Calculated properties

Q: What does PET-OMat-S (machine-learned potential) give for Hf₃FeAl₄ intermetallic (#123)?
A: The cell volume per atom is 17 Å^3/atom.

Task: estimate the DFT (r2SCAN) result for La₅TiIn₂N₂ (lanthanum titanium indium nitride) (#139).
Answer: cell volume per atom 25 Å^3/atom

Task: estimate the hybrid DFT (HSE06) result for Ba₂AuCuAs₂ (barium gold copper arsenide) (#38).
Answer: cell volume per atom 27 Å^3/atom

Q: What does SevenNet-0+D3(BJ) (machine-learned potential) give for YSeCl (F-43m)?
A: The cell volume per atom is 25 Å^3/atom.

Task: estimate the DFT (r2SCAN) result for SrCaCdAsSb (#36).
Answer: cell volume per atom 30 Å^3/atom

Task: estimate the hybrid DFT (HSE06) result for GeS₂ (#122) (+3% equibiaxial strain in (001)).
Answer: cell volume per atom 25 Å^3/atom
As measured, unstrained GeS2 (I-42d) has a volume of 22.88 Å³/atom (diffraction).

Q: What does DFT (r2SCAN) give for TiNiAl2 (Cmcm)?
A: The cell volume per atom is 14 Å^3/atom.

Q: What does DFT (r2SCAN) give for AgScGeO4 (I-4)?
A: The cell volume per atom is 16 Å^3/atom.

Q: What does MACE-MPA-0 (machine-learned potential) give for In₄BiSb₃ (indium bismuth antimonide) (#215) (+1.6% [001] uniaxial strain)?
A: The cell volume per atom is 37 Å^3/atom.

Task: estimate the PET-OMat-S (machine-learned potential) result for ordered PbGe₀.₂Sn₀.₈ (#119) (at a pressure of 4 GPa).
Answer: cell volume per atom 35 Å^3/atom

Task: estimate the DFT (r2SCAN) result for LaAgZn₂ intermetallic (#216).
Answer: cell volume per atom 21 Å^3/atom

Task: estimate the SevenNet-l3i5 (machine-learned potential) result for AlLa2 (C2/c) (remark: doubtful: it relaxed to a cell whose proportions differ from the given one's by over 8%).
Answer: cell volume per atom 29 Å^3/atom

Task: estimate the DFT-PBEsol result for TaSi3C4 (P3m1).
Answer: cell volume per atom 11 Å^3/atom

Task: estimate the DFT-PBEsol result for KSrCO3F (P-6m2) (-1% biaxial strain in the (0001) plane).
Answer: cell volume per atom 16 Å^3/atom
In experiments on unstrained KSrCO3F (P-6m2), the volume is 16.07 Å³/atom (293 K, diffraction).

Task: estimate the hybrid DFT (HSE06) result for NbVW intermetallic (#107).
Answer: cell volume per atom 16 Å^3/atom

Q: What does DFT-PBEsol give for PbCd₂ZnSe₄ (lead cadmium zinc selenide) (#6) (-2.4% equibiaxial strain in (001))?
A: The cell volume per atom is 27 Å^3/atom.

Q: What does r2SCAN+D3(BJ) give for Kr (Pm-3n)?
A: The cell volume per atom is 49 Å^3/atom.

Task: estimate the HISS+SOC result for Mg₃Cu₂ZnSi₂ (magnesium copper zinc silicide) (#156).
Answer: cell volume per atom 17 Å^3/atom

Task: estimate the vdW-DF3-opt2 result for Bi₂O₂Se (#71).
Answer: cell volume per atom 23 Å^3/atom
Experiment gives Bi2O2Se (I4/mmm) a volume of 18.49 Å³/atom (diffraction).

Task: estimate the hybrid DFT (HSE06) result for RhPd₃Zn₄ intermetallic (#123).
Answer: cell volume per atom 14 Å^3/atom

Task: estimate the DFT (LDA) result for RbNCO (#160).
Answer: cell volume per atom 21 Å^3/atom

Task: estimate the HISS result for Sr₄GeTeI₂ (#10) (-3% [100] uniaxial strain).
Answer: cell volume per atom 38 Å^3/atom

Q: What does MS-PBEl give for Sr₃BPO₃ (#194)?
A: The cell volume per atom is 20 Å^3/atom.
Experimentally, it has a volume of 19.02 Å³/atom (diffraction).

Task: estimate the PET-MAD-S 1.6 (machine-learned potential) result for YSc2InN4 (I4/mmm) (+1% uniaxial strain along [110]).
Answer: cell volume per atom 13 Å^3/atom

Q: What does DFT (r2SCAN) give for B₂NAs (#115) (at a pressure of 2.5 GPa)?
A: The cell volume per atom is 9 Å^3/atom.

Task: estimate the DFT-PBEsol result for TiTaGaC (titanium tantalum gallium carbide) (#164) (+1.5% equibiaxial strain in (0001)).
Answer: cell volume per atom 14 Å^3/atom

Q: What does DFT (LDA) give for InGa₂AsSb₂ (#8)?
A: The cell volume per atom is 28 Å^3/atom.

Q: What does r2SCAN+SOC give for ZnPbF₆ (zinc lead fluoride) (#148)?
A: The cell volume per atom is 14 Å^3/atom.
When ZnPbF6 (R-3) is measured, the volume is 13.86 Å³/atom (diffraction).

Task: estimate the rVV10 result for BaOCl (#12).
Answer: cell volume per atom 24 Å^3/atom

Task: estimate the DFT (r2SCAN) result for LaMnFeGe₂ (lanthanum manganese iron germanide) (#119).
Answer: cell volume per atom 19 Å^3/atom

Q: What does DFT-PBEsol give for Ta₈Hg intermetallic (#139)?
A: The cell volume per atom is 18 Å^3/atom.

Q: What does DFT (r2SCAN) give for YAlSi (yttrium aluminum silicide) (#129)?
A: The cell volume per atom is 20 Å^3/atom.
Experiment gives YAlSi (Cmcm) a volume of 19.57 Å³/atom (diffraction).